Janus SnSSe, free-standing 2D crystal, 2 layers; HSE06@PBE (remark: doubtful); electron affinity: 5.38 eV
YSc2InN4 (I-4m2), (100) surface plane, 6.9 Å film; PET-OMAD-S (machine-learned potential); surface energy: 1.05 J/m²
rutile-type ZrO2 (P42/mnm); HSE06@PBE; calculated band gap: 5.53 eV; vs measured: ZrO2 (phase not stated): band gap = 5.8 eV (gate oxide)
HfSSe (P3m1); PBE+D3(BJ); calculated band gap: 0.54 eV
ordered Mg0.5Zn0.5O (Cm), neutral Cu at an interstitial site (Cu_i), 32-atom cell; PBE; largest shift of a host atom: 0.652 Å
ordered In0.75Al0.25P0.5As0.5 (R3m), As-site Ge (Ge_As) (next to 3 Al and 1 In), 12.5% Ge; PBE (remark: doubtful); net spin moment of the cell: 0.347 μB; largest spin moment on one atom: 0.040 μB
CoCuAl2 (P4/mmm); PBEsol; density of states within about 0.2 eV of the Fermi level: 0.422 states/eV per atom; mean Fermi velocity: 5.122 10⁵ m/s; spin polarisation near the Fermi level: 0.00 %; largest spin moment on one atom: 0.432 μB
beta-gallium oxide (C2/m), (100) surface plane, 6.1 Å film; HSE06@PBE; electron affinity: 4.72 eV; vs measured: electron affinity = 4 eV (single crystal, (100) face, photoemission spectroscopy)
Hf2Ti2C3N (R3m), neutral missing C atom (v_C) (site 3 of 3), 32-atom cell, from the pure elements; PBE (remark: doubtful: it includes the strain energy of another functional's geometry); formation energy: 1.54 eV
Si2CGe (Pmn2_1), (100) surface plane, 6.8 Å film; PBEsol; surface energy: 1.26 J/m²
Cs3SF (Pm-3m); RPBE; volume: 39.5 Å³ per atom
Pd2Pt4Ge3 (Amm2); r2SCAN; density: 14.51 g/cm³; mean distance to the nearest neighbour: 2.506 Å; lattice constant a: 3.656 Å; lattice constant b: 11.38 Å; lattice constant c: 6.663 Å; mean distance from Pt to its 10 nearest neighbours: 2.768 Å
NbWS2Se2 (Cm); PBE+D3(BJ); density of states within about 0.2 eV of the Fermi level: 0.495 states/eV per atom
Na2LiF3 (P-3m1), (10-10) surface plane, 5.5 Å film; PET-MAD-S 1.6+D3(BJ) (machine-learned potential); surface energy: 0.94 J/m²
Zn2SSe (P3m1), neutral Zn vacancy (site 4 of 6), 48-atom cell, from the pure elements; r2SCAN (remark: doubtful); formation energy: 4.06 eV
GaInAsSb (R3m), (11-20) surface, 6.6 Å film; PBE; surface energy: 0.35 J/m²